Simulation summary

trigonal Mo3IrCuAl3 intermetallic (P3m1), (0001) biaxial strain, ε_∥ = +2%, ε_⊥ = 0 / GGA-PBEsol / mean distance to the nearest neighbour 2.595 Å / shortest distance from Al to its first shell of neighbours 2.501 Å / longest distance from Al to its first shell of neighbours 3.181 Å
cubic ScHfNi4 intermetallic (F-43m) / PET-OMat-S (machine-learned potential) / lowest optical phonon at the zone centre (negative if imaginary) 96.11 cm⁻¹
hexagonal chromium aluminum tin carbide (Cr4AlSnC2) (P-6m2) / PET-OMat-S (machine-learned potential) / volume 12.0 Å³ per atom
orthorhombic MoAg intermetallic (Cmme) / EAM (force field) / lowest optical phonon at the zone centre (negative if imaginary) 29.55 cm⁻¹
spinel Na2MoO4, (001)-plane biaxial strain: +1% / BLYP / volume 14.6 Å³ per atom [experimental value: unstrained Na2MoO4 (Fd-3m): volume = 13.50 Å³/atom (298 K, diffraction)]
TiO2 (P6222) / GGA-PBE / volume 20.0 Å³ per atom [experimental value: TiO2 (P42/mnm): volume = 10.41 Å³/atom (diffraction)]
rhombohedral FeCoNi2 intermetallic (R-3m), (0001)-plane biaxial strain: -0.5% / AM05 / volume 10.4 Å³ per atom
T2-MgAl2C2 (P-3m1) / GGA-PBE / volume 11.6 Å³ per atom [experimental value: volume = 11.49 Å³/atom (298 K, diffraction)]
Ge3Si3N8 (Pm) / GGA-PBE / lattice constant a 7.905 Å / lattice constant b 3.026 Å / lattice constant c 7.909 Å / density 4.180 g/cm³ / mean distance to the nearest neighbour 1.779 Å / β of the conventional cell 119.6 °
rhombohedral ordered Mg0.2Cd0.4Zn0.4O (R3m) / GGA-PBE / hole mass (harmonic mean over directions) 0.320 m_e
Mn3AlSi (Pm-3m), at 10 GPa / LDA / net moment 0.72 μB per atom
monoclinic ordered TiCl1.5Br1.5 (Pm) / PBE+D3(BJ) / volume 26.0 Å³ per atom